As measured, undoped LiBr (rock salt, Fm-3m) has a band gap of 7.6 eV (mostly low-temperature values). I substituting for Br in LiBr in F-43m (1 in 27) was studied in DFT (LDA), where its theoretical largest energy gap near the Fermi level equals 4.319 eV and its theoretical energy separation between the highest filled and lowest empty states equals 4.319 eV.

Measurements on AgSbS2 (phase not stated) find a band gap of 1.73 eV. AgSbS2 in P-1 was studied in DFT-HSE06, where its theoretical largest energy gap near the Fermi level equals 2.134 eV and its theoretical energy separation between the highest filled and lowest empty states equals 2.134 eV.

Experimentally, undoped ZnCu2SiS4 (orthorhombic, wurtzite-derived, Pmn21) has a band gap of 2.94 eV. The point defect Nb_Si in ZnCu2SiS4 in Pmn2_1 (on 1 of 4 sublattice sites) was studied in DFT-HSE06, where its theoretical largest energy gap near the Fermi level equals 1.389 eV, its theoretical energy separation between the highest filled and lowest empty states equals 1.389 eV, its M_tot per cell equals 1 μ_B and its largest local magnetic moment (spin contribution) equals 0.646 μ_B.

The neutral point defect v_O (site 3 of 3) in ZrY2O5 in C2/c (supercell size: 32 atoms) was studied in AM05, where its theoretical largest energy gap near the Fermi level equals 2.967 eV and its theoretical energy separation between the highest filled and lowest empty states equals 1.180 eV.

As measured, undoped TaSrNO2 (tetragonal perovskite, I4/mcm) has a band gap of 2.1 eV (powder, diffuse reflectance). Within DFT-PBEsol, the neutral point defect v_O (site 2 of 6) in TaSrNO2 in Pm (supercell size: 30 atoms) is found to have a theoretical largest energy gap near the Fermi level of 0.545 eV and a theoretical energy separation between the highest filled and lowest empty states of 0.000 eV.

Within EV93, Cd substituting for Si in SiN2 in Pa-3 (12.5% Cd) is found to have a theoretical largest energy gap near the Fermi level of 3.916 eV and a theoretical energy separation between the highest filled and lowest empty states of 0.000 eV.

The neutral point defect Li_i in Al3P2As in Pm (supercell size: 48 atoms) was studied in DFT (LDA), where its theoretical largest energy gap near the Fermi level equals 1.158 eV and its theoretical energy separation between the highest filled and lowest empty states equals 0.000 eV.

CaSr3F8 in I4/mmm was studied in sX-LDA, where its theoretical largest energy gap near the Fermi level equals 9.046 eV and its theoretical energy separation between the highest filled and lowest empty states equals 9.046 eV.

Within RS-DDH, Sn2MgO5 in Cmc2_1 is found to have a theoretical largest energy gap near the Fermi level of 4.692 eV and a theoretical energy separation between the highest filled and lowest empty states of 4.692 eV.

Within DFT-r2SCAN, the point defect N_O (next to 3 Co and 1 Cu) in CrCoCu2O4 in C2/m (on 1 of 16 sublattice sites) (remark: doubtful) is found to have a theoretical largest energy gap near the Fermi level of 1.103 eV.

When undoped Bi4Ge3O12 (eulytite, I-43d) is measured, the band gap is 4.1 eV (298 K, approximate value). The point defect Pd_Ge in eulytite-type Bi4Ge3O12 (on 1 of 6 sublattice sites) was studied in DD-r2SCANH (remark: doubtful), where its theoretical largest energy gap near the Fermi level equals 2.368 eV.

Within DFT (LDA), ZrAg2K2Te4 in C2 is found to have a theoretical largest energy gap near the Fermi level of 1.232 eV and a theoretical energy separation between the highest filled and lowest empty states of 1.232 eV.

Experimentally, undoped ZrBaO3 (cubic perovskite, Pm-3m) has a band gap of 4.76 eV (UV-visible transmittance). The point defect Li_Zr in cubic ZrBaO3 in Pm-3m (on 1 of 8 sublattice sites) was studied in HISS, where its theoretical largest energy gap near the Fermi level equals 3.558 eV, its theoretical energy separation between the highest filled and lowest empty states equals 0.060 eV and its largest local magnetic moment (spin contribution) equals 0.485 μ_B.

MgCd5ZnTe7 in R3m was studied in DFT-PBEsol, where its theoretical largest energy gap near the Fermi level equals 0.768 eV and its theoretical energy separation between the highest filled and lowest empty states equals 0.768 eV.

The point defect Ga_Ge in Sn2GeSi3N8 in C2/m (on 1 of 4 sublattice sites) was studied in DFT-r2SCAN, where its theoretical largest energy gap near the Fermi level equals 1.831 eV and its theoretical energy separation between the highest filled and lowest empty states equals 0.000 eV.

The point defect As_Se in Ga2Se2Te in I4_1md (on 1 of 12 sublattice sites) was studied in DFT-HSE06, where its theoretical largest energy gap near the Fermi level equals 1.964 eV and its theoretical energy separation between the highest filled and lowest empty states equals 0.000 eV.

Within evGW0@r2SCAN, a neutral Sr-on-Ca antisite in SrCaTi2O6 in I-42m (40-atom cell) is found to have a theoretical largest energy gap near the Fermi level of 3.664 eV and a theoretical energy separation between the highest filled and lowest empty states of 3.664 eV.

ZnGePAs in Cc was studied in DFT-HSE06, where its theoretical largest energy gap near the Fermi level equals 1.629 eV and its theoretical energy separation between the highest filled and lowest empty states equals 1.629 eV.

In experiments on SiO2 (phase not stated), the band gap is 9.2 eV. Within GAM, moganite (SiO2) is found to have a theoretical largest energy gap near the Fermi level of 5.877 eV and a theoretical energy separation between the highest filled and lowest empty states of 5.877 eV.

Within DFT-PBEsol, the neutral point defect Ge_C (site 2 of 4) in SiGe3C4 in Cm (supercell size: 32 atoms) is found to have a theoretical largest energy gap near the Fermi level of 0.947 eV and a theoretical energy separation between the highest filled and lowest empty states of 0.947 eV.

The neutral point defect H_i in AlBr4 in P-1 (supercell size: 30 atoms) was studied in rVV10, where its theoretical largest energy gap near the Fermi level equals 1.654 eV and its theoretical energy separation between the highest filled and lowest empty states equals 1.654 eV.

The point defect B_C in MgCN2 in I-42d (on 1 of 8 sublattice sites) was studied in DFT-HSE06, where its theoretical largest energy gap near the Fermi level equals 3.590 eV, its theoretical energy separation between the highest filled and lowest empty states equals 1.575 eV, its M_tot per cell equals 1 μ_B and its largest local magnetic moment (spin contribution) equals 0.274 μ_B.

Within DFT-HSE06, Zn substituting for Al (site 1 of 2) in GaAl3P4 in Pmm2 (1 in 12) is found to have a theoretical largest energy gap near the Fermi level of 2.187 eV and a theoretical energy separation between the highest filled and lowest empty states of 0.000 eV.

The point defect Bi_P in chalcopyrite-type CuPN2 (on 1 of 8 sublattice sites) was studied in r2SCAN0, where its theoretical largest energy gap near the Fermi level equals 2.502 eV and its theoretical energy separation between the highest filled and lowest empty states equals 2.502 eV.

Within HSE06+D3(BJ), Sn substituting for As in Bi4As2Se3 in P-3m1 (1 in 8) is found to have a theoretical largest energy gap near the Fermi level of 0.541 eV and a theoretical energy separation between the highest filled and lowest empty states of 0.000 eV.

The neutral point defect O_i in SnZnCdSe4 in I-4 (supercell size: 35 atoms) was studied in DD-RSH-CAM, where its theoretical largest energy gap near the Fermi level equals 2.198 eV and its theoretical energy separation between the highest filled and lowest empty states equals 2.198 eV.

Sb substituting for Te in Ga2S2Te in I41md (1 in 8) was studied in DFT-HSE06, where its theoretical largest energy gap near the Fermi level equals 1.716 eV, its theoretical energy separation between the highest filled and lowest empty states equals 1.716 eV, its M_tot per cell equals 1 μ_B and its largest local magnetic moment (spin contribution) equals 0.382 μ_B.

The point defect Te_S (site 1 of 2) in Pb5S3Se2 in Fmmm (on 1 of 9 sublattice sites) was studied in DFT-HSE06, where its theoretical largest energy gap near the Fermi level equals 0.796 eV and its theoretical energy separation between the highest filled and lowest empty states equals 0.796 eV.

The neutral point defect Zr_Fe in ZrFe2O5 in Cmcm (supercell size: 48 atoms) was studied in DFT-HSE06, where its theoretical largest energy gap near the Fermi level equals 1.930 eV, its theoretical energy separation between the highest filled and lowest empty states equals 0.495 eV, its M_tot per cell equals 4 μ_B and its largest local magnetic moment (spin contribution) equals 4.110 μ_B.

The neutral point defect O_i in Al3Ga3InSb7 in P1 (supercell size: 28 atoms) was studied in HISS, where its theoretical largest energy gap near the Fermi level equals 1.355 eV and its theoretical energy separation between the highest filled and lowest empty states equals 1.355 eV.

Within DFT (LDA), the point defect Al_Zn in ZnMgSe2 in Pmn2_1 (12.5% Al-doped) is found to have a theoretical largest energy gap near the Fermi level of 1.616 eV and a theoretical energy separation between the highest filled and lowest empty states of 0.000 eV.

Within TASK, the neutral point defect v_O (next to 1 Al, 1 Ga and 2 Mg) in AlGaMgO4 in C2/m (supercell size: 42 atoms) is found to have a theoretical largest energy gap near the Fermi level of 4.503 eV and a theoretical energy separation between the highest filled and lowest empty states of 4.503 eV.